1. Ni₂CoTaSi₅ [Imm2]: PET-OMat-S (machine-learned potential) heat of formation -0.39 eV/atom
2. bismuth(III) oxybromide, 2D form: r2SCAN heat of formation -1.31 eV/atom
3. RhRb₃O₄ [I4/mmm]: r2SCAN heat of formation -1.24 eV/atom
4. FeCoO4 [Imm2]: PBEsol heat of formation -1.19 eV/atom
5. In4Sb3PS4 [Cm]: PBEsol heat of formation -0.31 eV/atom
6. ZnCo₃Ti₂ [P3̄m1]: PBEsol heat of formation -0.41 eV/atom
7. WLiAgO₄ [I4̄]: r2SCAN heat of formation -1.87 eV/atom
8. WTaS₂Se₂ [Pm]: rev-vdW-DF2 heat of formation -0.85 eV/atom
9. Al8AsP3Sb4 [C2]: LAK (remark: doubtful: it includes the strain energy of another functional's geometry) heat of formation -0.43 eV/atom
10. Al₂ScYN₄ [R3m]: SevenNet-l3i5 (machine-learned potential) heat of formation -1.36 eV/atom
11. AlZnSr₆ [Cmmm]: r2SCAN heat of formation -0.08 eV/atom
12. CoGa2O6 [Pnnm], spins ferromagnetic: r2SCAN heat of formation -1.31 eV/atom
13. AuRbF₆ [R3̄]: LDA (remark: doubtful: it includes the strain energy of another functional's geometry) heat of formation -1.67 eV/atom
14. ordered As₄Se₀.₅S₂.₅ [C2/m]: vdW-DF-C09 (remark: doubtful: it includes the strain energy of another functional's geometry) heat of formation -0.15 eV/atom
15. BaSrCr4O8 [P-31m]: PBEsol heat of formation -2.07 eV/atom
16. Sn₂MoHfS₈ [C2/m]: PET-OMAD-S (machine-learned potential) heat of formation -0.70 eV/atom
17. C₃H₃ClN₂O₃ [P2₁/m]: rVV10 heat of formation -0.17 eV/atom
18. Ga₄NiLa₂Ge₂ [I4/mmm]: MACE-MPA-0 (machine-learned potential) heat of formation -0.58 eV/atom
19. davemaoite (monocalcium silicate) [Pm3̄m]: WC heat of formation -2.95 eV/atom; vs expt.: CaSiO3 (P-1): formation enthalpy = -1635 kJ/mol, or -3.389 eV/atom (298 K, Kubaschewski's thermochemical tables)
20. Ag₂SrSiO₃Se [P1]: MACE-MPA-0+D3(BJ) (machine-learned potential) heat of formation -1.70 eV/atom
21. ordered Hf₀.₅Zr₀.₅SeTe [C2/m]: OFR2 (remark: doubtful: it includes the strain energy of another functional's geometry) heat of formation -1.17 eV/atom
22. AuTa₄C₂As [P6̄m2]: PBEsol heat of formation -0.57 eV/atom
23. Bi₃Sc₄Se [Cmmm]: mBEEF (remark: doubtful: it includes the strain energy of another functional's geometry) heat of formation -0.97 eV/atom
24. CuRh₂ [P2/m]: MACE-MPA-0 (machine-learned potential) heat of formation 0.08 eV/atom